According to PET-OMat-S (machine-learned potential), B1 tantalum carbide ((110) plane strained biaxially by +0.8%) has a volume of 11.3 Å^3/atom. Experiment gives unstrained TaC (Fm-3m) a volume of 11.04 Å³/atom (diffraction).

At the PET-OMat-S (machine-learned potential) level, IrAl (space group P3m1) shows a volume of 14.7 Å^3/atom.